DFT results

Sr2MnO2Cl2 (space group I4/mmm) (-1.6% strain applied along the [001] axis) was studied in PET-OMat-S (machine-learned potential), where its mean atomic volume equals 19.1 Å³/atom.

Within HSE12s, BaMg2In2 (space group I4/mmm) (on the lattice of BaMg2Au2) (remark: without LO-TO splitting) is found to have a maximum zone-center phonon frequency (no LO-TO splitting) of 262 cm-1.

Within PET-OMAD-S (machine-learned potential), ScZrRh2 intermetallic (space group Fm-3m) is found to have a polycrystalline shear modulus in the Voigt-Reuss-Hill approximation of 31.49 GPa, a Young's modulus (Voigt–Reuss–Hill average) of 88.49 GPa, an elastic constant C11 of 173.8 GPa, an elastic constant C12 of 146.5 GPa, an elastic constant C44 of 54.59 GPa and a Poisson's ratio (Voigt–Reuss–Hill average) of 0.405.

the tin oxide SnO2 (space group Ibam) was studied in r²SCAN, where its mean atomic volume equals 17.0 Å³/atom. Measurements on SnO2 (P42/mnm) find a volume of 11.91 Å³/atom (diffraction).